Simulation summary

Within PBE, Mg2Cd2Zn3Se7 [#160] is found to have a calculated band gap of 0.85 eV.
Within LDA (VWN), NbMoCo6 [#187] (-2.25% uniaxial deformation along [0001], cell otherwise fixed) is found to have a calculated band gap of 0.00 eV.
CSi7 [#6] (uniaxial [100] strain of -3%) was studied in PBEsol, where its calculated band gap equals 0.00 eV.
Within HSE06@PBE, BaI2 [#164] is found to have a calculated band gap of 4.34 eV.
Mg4Cd3O7 [#166] (constrained to the Mg4Zn3O7 lattice) was studied in PBE, where its calculated band gap equals 1.18 eV.
Experiment gives Ga0.75In0.25N (alloy, P63mc) a band gap of 2.55 eV (film, 105 nm, 295 K, optical transmission). luzonite-type Ga0.75In0.25N was studied in rSCAN, where its calculated band gap equals 1.39 eV.
Hf2GeSiO8 [#82] (under an applied pressure of 12 GPa) was studied in GLLB-SC, where its calculated band gap equals 7.82 eV.
Within HSE06, Al2GaNAs2 [#156] is found to have a calculated band gap of 0.00 eV.
When Ba2ZrTiO6 (alloy, Pm-3m) is measured, the band gap is 3.3 eV (diffuse reflectance). Within PBE, Ba2ZrTiO6 [P4/mmm] is found to have a calculated band gap of 1.76 eV.
As measured, Ga2O3 (α, corundum, R-3c) at ambient pressure has a band gap of 5.1 eV. alpha-Ga2O3 (under an applied pressure of 6 GPa) was studied in HSE06@PBE, where its calculated band gap equals 4.76 eV.
TaNbGa6 [P4/mmm] was studied in LDA, where its calculated band gap equals 0.00 eV.
HgCdSeTe [#160] (constrained to the HgZnSeTe lattice) was studied in PBE0, where its calculated band gap equals 1.06 eV.